We ran GGA-PBE on fluorite-type nickel disilicide (uniaxial ε_[111] = +2%, ε<sub>⊥</sub> = 0) (remark: without LO-TO splitting) and found that its highest phonon wavenumber at q = 0 (without LO–TO splitting) is 306 1/cm.

When GaP (space group R-3m) (at 12 GPa) is calculated with DFT-LDA (remark: without LO-TO splitting), the highest phonon wavenumber at q = 0 (without LO–TO splitting) is 526 1/cm. Experiment gives GaP (zinc blende, F-43m) at ambient pressure a highest zone-centre phonon of 367 cm⁻¹ (Raman spectroscopy).

We ran rev-vdW-DF2 on 1T-tin disulfide (remark: without LO-TO splitting) and found that its highest phonon wavenumber at q = 0 (without LO–TO splitting) is 319 1/cm. Experimentally, it has a highest zone-centre phonon of 339 cm⁻¹ (single crystal, room-temperature far-infrared reflectivity).

We ran GGA-PBE on a nanosheet of molybdenum disulfide (MoS<sub>2</sub>) (remark: without LO-TO splitting) and found that its highest phonon wavenumber at q = 0 (without LO–TO splitting) is 462 1/cm.

We ran PET-MAD-S 1.6 (machine-learned potential) on cubic strontium titanate (+2% axial strain in the [110] direction) (remark: without LO-TO splitting) and found that its highest phonon wavenumber at q = 0 (without LO–TO splitting) is 521 1/cm. As measured, unstrained SrTiO3 (cubic perovskite, Pm-3m) has a highest zone-centre phonon of 546 cm⁻¹ (earlier experimental reports).

When trigonal GaAl<sub>5</sub>N<sub>3</sub>As<sub>3</sub> (space group P3m1, No. 156) is calculated with MACE-MPA-0 (machine-learned potential) (remark: without LO-TO splitting), the highest phonon wavenumber at q = 0 (without LO–TO splitting) is 726 1/cm.

We ran GGA-PBEsol on tetragonal AgAuO (space group P4/mmm, No. 123) (at 2.5 GPa) (remark: without LO-TO splitting) and found that its highest phonon wavenumber at q = 0 (without LO–TO splitting) is 470 1/cm.

When tetragonal KCoO<sub>4</sub> (space group I4<sub>1</sub>/a, No. 88) is calculated with PET-OMat-S (machine-learned potential) (remark: without LO-TO splitting), the highest phonon wavenumber at q = 0 (without LO–TO splitting) is 855 1/cm.

We ran MACE-MPA-0 (machine-learned potential) on In2Ga3As5 (space group I-4m2) (+0.75% uniaxial strain along [110]) (remark: without LO-TO splitting) and found that its highest phonon wavenumber at q = 0 (without LO–TO splitting) is 243 1/cm. In experiments on unstrained In0.4Ga0.6As (alloy, F-43m), the highest zone-centre phonon is 260 cm⁻¹ (far-infrared reflectivity).

We ran GGA-PBEsol on tetragonal MgZn<sub>2</sub>O<sub>3</sub> (space group I-4m2, No. 119) (+1% (100) biaxial strain, out-of-plane dimension fixed) (remark: without LO-TO splitting) and found that its highest phonon wavenumber at q = 0 (without LO–TO splitting) is 566 1/cm.

We ran GGA-PBEsol on Ge2HfTiO6 (space group I4mm) (remark: without LO-TO splitting) and found that its highest phonon wavenumber at q = 0 (without LO–TO splitting) is 851 1/cm.

When CeMg (space group Pm-3m) is calculated with GGA-PBEsol (remark: without LO-TO splitting), the highest phonon wavenumber at q = 0 (without LO–TO splitting) is 227 1/cm.

When δ′-niobium nitride (space group P6<sub>3</sub>/mmc, No. 194) (+1% equibiaxial strain in (0001)) is calculated with PET-OMat-S (machine-learned potential) (remark: without LO-TO splitting), the highest phonon wavenumber at q = 0 (without LO–TO splitting) is 638 1/cm.

We ran SevenNet-0 (machine-learned potential) on monoclinic W<sub>2</sub>GeSi<sub>3</sub> (space group C2/m, No. 12) (remark: without LO-TO splitting) and found that its highest phonon wavenumber at q = 0 (without LO–TO splitting) is 336 1/cm.

When orthorhombic Mn<sub>2</sub>Fe<sub>5</sub>Ni (space group Amm2, No. 38) is calculated with MEAM (force field) (remark: without LO-TO splitting), the highest phonon wavenumber at q = 0 (without LO–TO splitting) is 278 1/cm.

When monoclinic Ti<sub>4</sub>W<sub>3</sub>IrSi<sub>8</sub> (space group Pm, No. 6) is calculated with PET-MAD-S 1.6 (machine-learned potential) (remark: doubtful: it relaxed to a cell whose proportions differ from the given one's by over 8%; without LO-TO splitting), the highest phonon wavenumber at q = 0 (without LO–TO splitting) is 470 1/cm.

We ran r²SCAN on Li2MgZrO4 (space group I-4m2) (+0.8% uniaxial strain along [001]) (remark: without LO-TO splitting) and found that its highest phonon wavenumber at q = 0 (without LO–TO splitting) is 544 1/cm.

We ran GGA-PBEsol on 2H-indium arsenide (+0.5% equibiaxial strain in (0001)) (remark: without LO-TO splitting) and found that its highest phonon wavenumber at q = 0 (without LO–TO splitting) is 210 1/cm. In the lab, InAs (P63mc) shows a highest zone-centre phonon of 217.2 cm⁻¹ (nanostructure, 78 K, Raman scattering).

When monoclinic MnZnSb<sub>2</sub>O<sub>7</sub> (space group C2, No. 5) is calculated with SevenNet-0 (machine-learned potential) (remark: without LO-TO splitting), the highest phonon wavenumber at q = 0 (without LO–TO splitting) is 810 1/cm.

When MgScSe2I (space group I-4m2) is calculated with GGA-PBEsol (remark: without LO-TO splitting), the highest phonon wavenumber at q = 0 (without LO–TO splitting) is 295 1/cm.

We ran GFN1-xTB (tight binding) on tetragonal Ga<sub>4</sub>P<sub>2</sub>AsSb (space group P-42m, No. 111) (remark: without LO-TO splitting) and found that its highest phonon wavenumber at q = 0 (without LO–TO splitting) is 287 1/cm.

When NiAs-type NiTe (space group P63/mmc) (-0.5% biaxial strain in the (0001) plane) is calculated with GGA-PBEsol (remark: without LO-TO splitting), the highest phonon wavenumber at q = 0 (without LO–TO splitting) is 212 1/cm.

When trigonal Ga<sub>6</sub>Al<sub>2</sub>NAs<sub>7</sub> (space group P3m1, No. 156) is calculated with MACE-MPA-0 (machine-learned potential) (remark: without LO-TO splitting), the highest phonon wavenumber at q = 0 (without LO–TO splitting) is 648 1/cm.

When trigonal Ti<sub>2</sub>NbN<sub>3</sub> (space group P-3m1, No. 164) is calculated with GGA-PBE (remark: without LO-TO splitting), the highest phonon wavenumber at q = 0 (without LO–TO splitting) is 576 1/cm.

When Li3Zn (space group Fm-3m) is calculated with GGA-PBE (remark: without LO-TO splitting), the highest phonon wavenumber at q = 0 (without LO–TO splitting) is 366 1/cm.

When rhombohedral Y<sub>2</sub>Pt<sub>2</sub>PSb (space group R3m, No. 160) is calculated with GGA-PBE (remark: without LO-TO splitting), the highest phonon wavenumber at q = 0 (without LO–TO splitting) is 211 1/cm.

We ran GFN1-xTB (tight binding) on hexagonal ZrWS<sub>4</sub> (space group P-6m2, No. 187) (remark: doubtful: it relaxed to a cell whose proportions differ from the given one's by over 8%; without LO-TO splitting) and found that its highest phonon wavenumber at q = 0 (without LO–TO splitting) is 389 1/cm.

We ran GGA-PBEsol on L12 Pd<sub>3</sub>Au (space group Pm-3m, No. 221) (+1% equibiaxial strain in (110)) (remark: without LO-TO splitting) and found that its highest phonon wavenumber at q = 0 (without LO–TO splitting) is 210 1/cm.

When YTaO4 (space group P-4m2) is calculated with GGA-PBEsol (remark: without LO-TO splitting), the highest phonon wavenumber at q = 0 (without LO–TO splitting) is 664 1/cm. Measurements on YTaO4 (C2/c) find a highest zone-centre phonon of 825 cm⁻¹ (powder, Raman at room temperature).

We ran GGA-PBEsol on LuInGa2O6 (space group P-3m1) (-3% biaxial strain in the (0001) plane) (remark: without LO-TO splitting) and found that its highest phonon wavenumber at q = 0 (without LO–TO splitting) is 672 1/cm.

When gallium antimonide-I (+3% equibiaxial strain in (001)) is calculated with GGA-PBEsol (remark: without LO-TO splitting), the highest phonon wavenumber at q = 0 (without LO–TO splitting) is 212 1/cm. As measured, GaSb (F-43m) has a highest zone-centre phonon of 226 cm⁻¹ (by Raman scattering, on a bulk sample).

We ran GGA-PBE on a sheet of SnSe2 (remark: without LO-TO splitting) and found that its highest phonon wavenumber at q = 0 (without LO–TO splitting) is 230 1/cm.